{"formula": "AlW2Si3", "sg": "#99", "xc": "r²SCAN+rVV10", "mean atomic volume [A^3/atom]": 13.8}
{"formula": "TlCu2Te2", "sg": "I4/mmm", "xc": "r²SCAN+rVV10", "mean atomic volume [A^3/atom]": 24.3}
{"formula": "AlY4Se2", "sg": "#166", "xc": "r2SCAN", "mean atomic volume [A^3/atom]": 26.5}
{"formula": "Fe2LuSi2", "sg": "#139", "xc": "r2SCAN", "mean atomic volume [A^3/atom]": 15.0}
{"formula": "Ti2Al5NaO12", "sg": "#55", "xc": "HSE06", "mean atomic volume [A^3/atom]": 10.1, "lab value": "volume = 10.28 Å³/atom (diffraction)"}
{"formula": "Pt2IrThB", "sg": "#99", "xc": "r2SCAN", "mean atomic volume [A^3/atom]": 16.4}
{"formula": "Y4CdS2", "sg": "Cmcm", "xc": "r2SCAN", "mean atomic volume [A^3/atom]": 25.1}
{"formula": "NdPdSb", "sg": "P63/mmc", "xc": "r2SCAN", "mean atomic volume [A^3/atom]": 24.4}
{"formula": "Ba3ScCO3F7", "sg": "#63", "xc": "HSE06", "mean atomic volume [A^3/atom]": 15.6, "lab value": "volume = 15.43 Å³/atom (diffraction)"}
{"formula": "rubidium tetracyanoplatinate(II)", "sg": "#74", "xc": "r2SCAN", "mean atomic volume [A^3/atom]": 21.1, "lab value": "volume = 21.08 Å³/atom (diffraction)"}
{"formula": "V2SiO5", "sg": "#2", "xc": "HSE06", "mean atomic volume [A^3/atom]": 10.4}
{"formula": "ZnIr3La6", "sg": "#11", "xc": "r2SCAN", "mean atomic volume [A^3/atom]": 30.2}